compound & space group & case & experiment & theory & remark & volume [Å³/atom] \\
\hline
AuPdSn2 & P-3m1 & - & - & r²SCAN+SOC & - & 21.2 \\
LaAl4 & I4/mmm & - & - & CHGNet 0.3.0 (machine-learned potential) & - & 21.2 \\
La$_{2}$FeAlO$_{6}$ & R$\bar{3}$, No. 148 & - & - & SevenNet-l3i5 (machine-learned potential) & - & 11.8 \\
CdAs2O6 & P-31m & +0.75% biaxial strain in the (0001) plane & unstrained CdAs2O6 (P-31m): volume = 10.91 Å³/atom (293 K, diffraction) & PET-MAD-S 1.6+D3(BJ) (machine-learned potential) & - & 11.0 \\
SnGeO4 & Cmmm & - & - & DFT-r2SCAN & - & 10.7 \\
HfZrSi$_{2}$O$_{8}$ & Immm, No. 71 & - & - & RPBE & - & 10.7 \\
TaPI & P$\bar{6}$m2, No. 187 & ordered P$\bar{6}$m2 structure with 35% unlike-atom pairs & - & r²SCAN+D3(BJ) & - & 23.2 \\
YGeSbTe$_{4}$ & I$\bar{4}$m2, No. 119 & - & - & SevenNet-0 (machine-learned potential) & - & 32.9 \\
Be$_{3}$ZnO$_{4}$ & Amm2, No. 38 & +2.25% axial strain in the [010] direction & - & MACE-MPA-0 (machine-learned potential) & - & 8.8 \\
Sn$_{3}$Nb$_{3}$C$_{4}$Ge$_{2}$ & P3m1, No. 156 & - & - & DFT (LDA) & - & 17.7 \\
In$_{2}$AsN & P$\bar{4}$m2, No. 115 & biaxially strained by -1% in the (001) plane & - & DFT-r2SCAN & - & 21.2 \\
wurtzite SnC & - & - & - & PET-MAD-S 1.6 (machine-learned potential) & - & 16.1 \\
W$_{3}$MoS$_{3}$Se$_{5}$ & P3m1, No. 156 & -1% axial strain in the [11$\bar{2}$0] direction & - & GFN1-xTB (tight binding) & - & 18.1 \\
Sc$_{3}$AlN$_{4}$ & R$\bar{3}$m, No. 166 & - & - & MACE-MPA-0 (machine-learned potential) & - & 10.7 \\
Zn2BVO6 & R3 & - & - & PET-OMat-S (machine-learned potential) & - & 10.0 \\
Co$_{7}$Zn$_{5}$B$_{3}$ & Pmma, No. 51 & - & - & DFT-PBE & - & 10.4 \\
NiIn$_{2}$S$_{4}$ & Fd$\bar{3}$m, No. 227 & - & - & DFT-r2SCAN & doubtful & 20.7 \\
TiVO4 & P-421m & +2% uniaxial strain along [110] & - & DFT-PBEsol & - & 10.1 \\
Mo & Fm$\bar{3}$m, No. 225 & - & Mo (Im-3m): volume = 15.59 Å³/atom (diffraction) & EAM (force field) & - & 17.5 \\
PbSrZr$_{2}$O$_{6}$ & P4/mmm, No. 123 & - & - & DFT-PBEsol & - & 14.1 \\
Cs2LiSbCl6 & Fm-3m, no. 225 & under an applied pressure of 4 GPa & - & DFT-PBEsol & - & 24.9 \\
In$_{3}$Al$_{4}$As$_{3}$Sb$_{4}$ & R3m, No. 160 & - & - & DFT-PBE & - & 29.8 \\
NbZr$_{2}$O$_{6}$ & P$\bar{3}$m1, No. 164 & - & - & MACE-MPA-0 (machine-learned potential) & - & 11.1 \\
Ag$_{2}$InSn & P3m1, No. 156 & - & - & PET-MAD-S 1.6 (machine-learned potential) & - & 21.7 \\
SnGe3 & P-4m2 & P-4m2 order & - & DFT-PBE & - & 26.9 \\
YN & P6$_{3}$/mmc, No. 194 & - & YN (Fm-3m): volume = 14.65 Å³/atom (diffraction) & DFT-r2SCAN & - & 17.1 \\
Li$_{4}$SrSe$_{2}$F$_{2}$ & P4/mmm, No. 123 & - & - & PET-MAD-S 1.6+D3(BJ) (machine-learned potential) & - & 21.3 \\
B$_{4}$SbP$_{3}$ & P$\bar{4}$3m, No. 215 & - & - & GFN1-xTB (tight binding) & - & 13.1 \\
TlTi$_{5}$S$_{8}$ & C2/m, No. 12 & - & - & PET-OMAD-S (machine-learned potential) & - & 17.8 \\
Si$_{3}$Ge$_{5}$ & P$\bar{4}$3m, No. 215 & - & - & DFT-PBEsol & - & 21.8 \\
tetragonal Tl$_{2}$Ba$_{2}$CuO$_{6}$ & - & biaxially strained by -1.5% in the (100) plane & unstrained Tl2Ba2CuO6 (Cmce): volume = 15.87 Å³/atom (diffraction) & DFT (LDA) & - & 14.9 \\
K$_{4}$I$_{3}$Cl & Pm$\bar{3}$m, No. 221 & - & - & PET-MAD-S 1.6+D3(BJ) (machine-learned potential) & - & 40.1 \\